## HgCu4 in I4/m
SG4 results
volume: 13.2 Å3/atom

## MnP-type PdSi, -3% (001) biaxial strain
HSE06 results
volume: 14.2 Å3/atom
measured: unstrained PdSi (Pnma): volume 14.51 Å³/atom (diffraction)